DFT results

* B$_{4}$Al$_{4}$N$_{5}$P$_{3}$ (Pm, #6): PET-OMat-S (machine-learned potential) (remark: without LO-TO splitting) highest phonon wavenumber at q = 0 (without LO–TO splitting) 1012 cm⁻¹
* bismuth aluminum iron oxide (Bi$_{2}$AlFeO$_{6}$) (Cm, #8), at the lattice parameters of Bi$_{2}$RuFeO$_{6}$: revTPSS (remark: doubtful) density of states within about 0.2 eV of the Fermi energy 0.079 states/eV per atom, spin polarization near the Fermi level -40.09 %
* Bi2InSbSe6 (R3m): r²SCAN+rVV10 harmonic mean of the directional hole effective masses 0.338 m₀
* TaTi3Si4 (Pm): PET-MAD-S 1.6 (machine-learned potential) ΔH$_{f}$ -0.7 eV/atom
* magnesium zinc tungsten oxide (MgZnW$_{2}$O$_{6}$) (R3, #146): DFT (PBEsol) theoretical E$_{gap}$ 0.0 eV
* strontium aluminum titanium oxide (SrAl$_{2}$TiO$_{6}$) (I-42m, #121): r2SCAN meta-GGA effective mass of electrons 1.40 m₀
* InGaPSb (R3m), +2.25% uniaxial strain along [0001]: DFT (PBEsol) density of states within about 0.2 eV of the Fermi energy 0.177 states/eV per atom, average Fermi velocity 4.030 10⁵ m/s, E(ε) − E(0) 3.675 meV atom⁻¹, uniaxial stress (+ tensile, − compressive) 1.955 GPa
* hafnium niobium molybdenum carbide (Hf$_{2}$NbMo$_{2}$C$_{5}$) (I4/mmm, #139): PET-MAD-S 1.6 (machine-learned potential) C$_{44}$ 91.92 GPa
* TiMo3S8 (P-6m2): rev-vdW-DF2 theoretical E$_{gap}$ 0.0 eV
* rock salt HfN (Fm-3m, #225): MACE-MPA-0 (machine-learned potential) bulk modulus 283 GPa [measured: bulk modulus = 306 GPa (rock salt, from single-crystal elastic constants)]
* W2MoTe6, sheet: DFT (PBEsol) harmonic mean of the directional hole effective masses 0.498 m₀
* SbP$_{4}$TaO$_{10}$ (Pc, #7), biaxially strained by -1% in the (010) plane: HSE06+D3(BJ) theoretical lowest direct bandgap 2.615 eV
* Mg-Au compound MgAu$_{3}$ (P6$_{3}$/mmc, #194): DFT (PBE) atomic volume 18 A^3/atom [measured: MgAu3 (Cmcm): volume = 16.92 Å³/atom (diffraction)]
* δ-WN (P-6m2, #187), biaxially strained by -0.5% in the (11-20) plane: CHGNet 0.3.0 (machine-learned potential) lowest optical phonon frequency at Γ (imaginary shown as negative) 211.5 cm⁻¹
* iron rhodium nitride (Fe$_{3}$RhN) (Pm-3m, #221), biaxially strained by +0.8% in the (111) plane: DFT-LDA cell parameter a 3.725 Å, crystallographic density D$_{x}$ 9.141 g/cm^3, average nearest-neighbor distance 2.014 Å, shortest Rh–neighbor distance in the first coordination shell 2.621 Å, maximum distance from Rh to its first-shell neighbors 2.646 Å, out-of-plane strain ε$_{⊥}$ for the (111) orientation -0.656 %
* tungsten molybdenum nitride (WMoN$_{2}$) (P-3m1, #164), biaxially strained by +1% in the (11-20) plane: DFT (PBEsol) density of states within about 0.2 eV of the Fermi energy 0.447 states/eV per atom, average Fermi velocity 7.282 10⁵ m/s, E(ε) − E(0) 4.457 meV atom⁻¹, avg. in-plane stress (+ = tension) 7.769 GPa
* MnNiGeSn (F-43m): PET-OMat-S (machine-learned potential) ΔH$_{f}$ 0.2 eV/atom
* zirconium sulfide (ZrS$_{2}$) (Pca2$_{1}$, #29), +1.5% strain along the [100] axis, no transverse cell relaxation: GFN1-xTB (tight binding) (remark: doubtful) effective mass of electrons 2.92 m₀
* brookite TiO2 (Pbca): DFT (PBEsol) harmonic mean of the directional hole effective masses 1.452 m₀ [measured: TiO2 (anatase, I41/amd): hole mass = 0.8 m_e]
* Ag-Cu-Ga-Sn compound Ag$_{5}$CuGaSn (Pmm2, #25): DFT (PBE) atomic volume 18 A^3/atom
* SiO$_{2}$ (Pccn, #56), biaxially strained by +0.8% in the (100) plane: MACE-MPA-0 (machine-learned potential) E(ε) − E(0) 1.126 meV atom⁻¹, avg. in-plane stress (+ = tension) 1.613 GPa
* wurtzite GaP (P63mc): DFT (PBEsol) atomic volume 20 A^3/atom [measured: GaP (F-43m): volume = 20.24 Å³/atom (diffraction)]
* alpha-MnTe: revTPSS (remark: not the ground state) theoretical E$_{gap}$ 0.0 eV [measured: band gap = 1.3 eV (roughly, an indirect gap, at liquid-helium temperature, on a bulk sample)]
* cubic PbTiO3 (Pm-3m): DFT (PBEsol) (remark: without LO-TO splitting) highest phonon wavenumber at q = 0 (without LO–TO splitting) 496 cm⁻¹ [measured: PbTiO3 (tetragonal, P4mm): highest zone-centre phonon = 794 cm⁻¹ (single crystal, A1(LO3) mode, Raman)]
* NiAsS (Immm, #71): DFT (PBEsol) atomic volume 17 A^3/atom [measured: NiAsS (P213): volume = 15.34 Å³/atom (diffraction)]
* indium gallium zinc oxide (InGaZnO$_{4}$) (R3m, #160), biaxially strained by +2.4% in the (0001) plane: SevenNet-l3i5 (machine-learned potential) lowest optical phonon frequency at Γ (imaginary shown as negative) 87.02 cm⁻¹
* Ru-Co-Ni compound RuCoNi$_{2}$ (C2/m, #12), at the lattice parameters of FeCoNi$_{2}$: DFT (PBE) density of states within about 0.2 eV of the Fermi energy 1.729 states/eV per atom, average Fermi velocity 2.116 10⁵ m/s
* WMoS4 (P-6m2), at 0.5 GPa: r²SCAN+D3(BJ)-ATM atomic volume 18 A^3/atom
* Fe-Co-Pt-Rh compound FeCoPtRh (Pmmm, #47): DFT (PBEsol) atomic volume 13 A^3/atom
* 2H-NbTe$_{2}$: rev-vdW-DF2 theoretical E$_{gap}$ 0.0 eV [measured: NbTe2 (C2/m): band gap = 0 eV (a metal, no gap)]
* CaCoNiAs2 (I-4m2), +2% biaxial strain in the (110) plane: RPBE net spin moment 0.2 μB/atom
* Ti-Ta compound TiTa$_{2}$ (Fd-3m, #227), at the lattice parameters of HfTa$_{2}$: r2SCAN meta-GGA (remark: doubtful; without LO-TO splitting) highest phonon wavenumber at q = 0 (without LO–TO splitting) 223 cm⁻¹